Simulation summary

According to r2SCAN+SOC, PbPd$_{2}$Sc$_{2}$ (P4/mbm) (remark: doubtful) has a density of states within about 0.2 eV of the Fermi energy of 0.481 states/eV per atom.
According to AM05, NiCo$_{4}$Si$_{5}$ (P4/m) has a density of states within about 0.2 eV of the Fermi energy of 0.611 states/eV per atom, a near-E$_{F}$ spin polarization of -0.20 % and a maximum site-projected spin moment of 0.075 μB.
At the r2SCAN level, NiLaSb (P6$_{3}$/mmc) ((10$\bar{1}$0)-plane biaxial strain: +2.4%) shows a density of states within about 0.2 eV of the Fermi energy of 0.484 states/eV per atom, an energy relative to the unstrained structure of 8.289 meV/atom and an average in-plane stress (tensile positive) of 2.312 GPa.
According to MS1, In$_{2}$Pd$_{4}$Zr$_{3}$ (P$\bar{3}$m1) (external pressure of 3 GPa) has a density of states within about 0.2 eV of the Fermi energy of 0.506 states/eV per atom.
At the LDA level, 2H-NbS2 (P63/mmc) (+0.75% biaxial strain in the (0001) plane) shows a density of states within about 0.2 eV of the Fermi energy of 0.936 states/eV per atom.
At the r2SCAN level, RuCr$_{8}$ (I4/mmm) ((001)-plane biaxial strain: +1.5%) shows a density of states within about 0.2 eV of the Fermi energy of 0.905 states/eV per atom, an energy relative to the unstrained structure of 9.425 meV/atom and an average in-plane stress (tensile positive) of 8.256 GPa.
At the r2SCAN level, Cr2FeGaN (P4/mmm) (+2.4% biaxial strain in the (001) plane) shows a density of states within about 0.2 eV of the Fermi energy of 0.688 states/eV per atom, a near-E$_{F}$ spin polarization of 41.78 %, a maximum site-projected spin moment of 2.674 μB, an element-resolved orbital moment for the most magnetic element of 0.062 μB, an energy relative to the unstrained structure of 4.545 meV/atom and an average in-plane stress (tensile positive) of 2.862 GPa.
At the r2SCAN level, Al$_{3}$Ru$_{4}$Nb (Cmmm) shows a density of states within about 0.2 eV of the Fermi energy of 0.414 states/eV per atom.
According to r2SCAN, Hf$_{2}$CBi (P6$_{3}$/mmc) has a density of states within about 0.2 eV of the Fermi energy of 0.414 states/eV per atom, a Hill-averaged shear modulus G$_{H}$ of 57.55 GPa, a Hill Young's modulus E$_{H}$ of 151.4 GPa, a second-order elastic constant C$_{11}$ of 199.7 GPa, a second-order elastic constant C$_{12}$ of 129.9 GPa and a second-order elastic constant C$_{13}$ of 83.52 GPa.
At the BEEF-vdW level, Al$_{3}$Se$_{2}$ (R$\bar{3}$m) shows a density of states within about 0.2 eV of the Fermi energy of 0.291 states/eV per atom.
According to PBEsol, CeCu2Al3 (P6/mmm) has a density of states within about 0.2 eV of the Fermi energy of 1.254 states/eV per atom, a near-E$_{F}$ spin polarization of 50.49 % and a maximum site-projected spin moment of 0.452 μB.
According to optPBE-vdW, Sn$_{2}$CuAu$_{2}$Ni$_{3}$ (Pm) (uniaxial strain ∥ [100]: +2.4%) has a density of states within about 0.2 eV of the Fermi energy of 0.564 states/eV per atom.
At the rev-vdW-DF2 level, SnNbZrS$_{6}$ (Cm) shows a density of states within about 0.2 eV of the Fermi energy of 0.303 states/eV per atom.
At the OFR2 level, BiSr$_{3}$O$_{6}$ (R$\bar{3}$) (+1% axial strain along [0001] at fixed cross-section) (remark: doubtful: the average over energy may be far from the value at the Fermi level itself, and can even change the other way) shows a density of states within about 0.2 eV of the Fermi energy of 1.204 states/eV per atom.
At the PBEsol+SOC level, AmO$_{2}$ (Fm$\bar{3}$m) ((001)-plane biaxial strain: +1.5%) (remark: doubtful) shows a density of states within about 0.2 eV of the Fermi energy of 1.078 states/eV per atom.
At the MS-B86bl level, AlCd$_{5}$Ag$_{4}$ (P4/mmm) (remark: doubtful) shows a density of states within about 0.2 eV of the Fermi energy of 0.305 states/eV per atom.
According to PBEsol, BaCrS2 (P4/nmm) (-3% biaxial strain in the (001) plane) has a density of states within about 0.2 eV of the Fermi energy of 0.228 states/eV per atom, a near-E$_{F}$ spin polarization of 13.84 %, a maximum site-projected spin moment of 3.263 μB, a magnetocrystalline anisotropy per atom (positive favours an easy axis over an easy plane) of 0.065 meV/atom, a K$_{u}$ of 0.479 MJ/m³ and an element-resolved orbital moment for the most magnetic element of -0.020 μB.
According to HSE06, Pd$_{3}$Mo (P6$_{3}$/mmc) has a density of states within about 0.2 eV of the Fermi energy of 0.631 states/eV per atom, a Hill-averaged shear modulus G$_{H}$ of 84.35 GPa, a Hill Young's modulus E$_{H}$ of 225.4 GPa, a second-order elastic constant C$_{11}$ of 361.7 GPa, a second-order elastic constant C$_{12}$ of 197.5 GPa and a second-order elastic constant C$_{13}$ of 137.6 GPa.
At the PBEsol level, Ru2IrCo3Ni2 (Pmmm) (+1.5% biaxial strain in the (001) plane) shows a density of states within about 0.2 eV of the Fermi energy of 1.228 states/eV per atom, a near-E$_{F}$ spin polarization of -11.19 %, a maximum site-projected spin moment of 1.604 μB, an energy relative to the unstrained structure of 5.849 meV/atom and an average in-plane stress (tensile positive) of 5.363 GPa.
At the LDA level, Ga$_{5}$N$_{3}$Sb$_{2}$ (R3m) shows a density of states within about 0.2 eV of the Fermi energy of 0.238 states/eV per atom.
According to HSE06, Rh$_{8}$V (I4/mmm) (external pressure of 9 GPa) (remark: doubtful: the average over energy may be far from the value at the Fermi level itself, and can even change the other way) has a density of states within about 0.2 eV of the Fermi energy of 0.656 states/eV per atom.
According to PBEsol, AlPtCoTi (I$\bar{4}$m2) has a density of states within about 0.2 eV of the Fermi energy of 0.477 states/eV per atom, an average Fermi velocity of 2.306 10⁵ m/s, a Hill-averaged shear modulus G$_{H}$ of 77.55 GPa, a Hill Young's modulus E$_{H}$ of 206.7 GPa, a second-order elastic constant C$_{11}$ of 255.3 GPa and a second-order elastic constant C$_{12}$ of 177.9 GPa.
According to HSE06, FeNb$_{6}$Sb$_{2}$ (P$\bar{6}$2m) (using the Zr$_{6}$FeSb$_{2}$ cell parameters) has a density of states within about 0.2 eV of the Fermi energy of 0.607 states/eV per atom.
According to PBEsol, AgSrAs (I4$_{1}$md) has a density of states within about 0.2 eV of the Fermi energy of 0.195 states/eV per atom, a Hill-averaged shear modulus G$_{H}$ of 26.33 GPa, a Hill Young's modulus E$_{H}$ of 68.60 GPa, an E − E(P$\bar{6}$m2) of 19.76 meV/atom, a Poisson's ratio (Voigt–Reuss–Hill average) of 0.302 and a longitudinal sound speed in the polycrystalline material of 3.914 km s⁻¹.
At the LDA level, Ni$_{3}$MnFe (Cmcm) shows a density of states within about 0.2 eV of the Fermi energy of 0.875 states/eV per atom, a near-E$_{F}$ spin polarization of -58.48 % and a maximum site-projected spin moment of 3.347 μB.
At the r2SCAN level, GaCoPdHf (F$\bar{4}$3m) shows a density of states within about 0.2 eV of the Fermi energy of 0.294 states/eV per atom, an average Fermi velocity of 4.898 10⁵ m/s, a near-E$_{F}$ spin polarization of 34.77 %, a Hill-averaged shear modulus G$_{H}$ of 57.44 GPa, a Hill Young's modulus E$_{H}$ of 154.3 GPa and a second-order elastic constant C$_{11}$ of 205.8 GPa.
According to r2SCAN, Hf2Zr6ON (Fm-3m) (+0.5% uniaxial strain along [110]) has a density of states within about 0.2 eV of the Fermi energy of 0.773 states/eV per atom, an energy relative to the unstrained structure of 0.278 meV/atom and a uniaxial stress σ (positive in tension) of 0.984 GPa.
According to PBEsol, Al$_{4}$Co$_{5}$Ge (P4/mmm) has a density of states within about 0.2 eV of the Fermi energy of 0.495 states/eV per atom and a maximum site-projected spin moment of 0.548 μB.
At the r2SCAN level, Hg2CuTi-type GaFeTi$_{2}$ (+2.4% axial strain along [111] at fixed cross-section) shows a density of states within about 0.2 eV of the Fermi energy of 1.643 states/eV per atom, an average Fermi velocity of 1.454 10⁵ m/s, an energy relative to the unstrained structure of 3.965 meV/atom and a uniaxial stress σ (positive in tension) of 4.369 GPa.
According to r2SCAN, VTaNb$_{2}$Ge$_{2}$ (Immm) has a density of states within about 0.2 eV of the Fermi energy of 0.570 states/eV per atom, a Hill-averaged shear modulus G$_{H}$ of 75.02 GPa, a Hill Young's modulus E$_{H}$ of 198.8 GPa, a Poisson's ratio (Voigt–Reuss–Hill average) of 0.325, a longitudinal sound speed in the polycrystalline material of 5.488 km s⁻¹ and a v$_{t}$ (polycrystal) of 2.795 km s⁻¹.
At the HSEsol level, UIrAl (P-62m) shows a density of states within about 0.2 eV of the Fermi energy of 0.462 states/eV per atom, a near-E$_{F}$ spin polarization of 8.37 % and a maximum site-projected spin moment of 1.913 μB. In the lab, it shows an ordered moment of 0.93 μB (for U, neutron diffraction).
According to HSE06, Ru$_{8}$W (I4/mmm) has a density of states within about 0.2 eV of the Fermi energy of 0.865 states/eV per atom.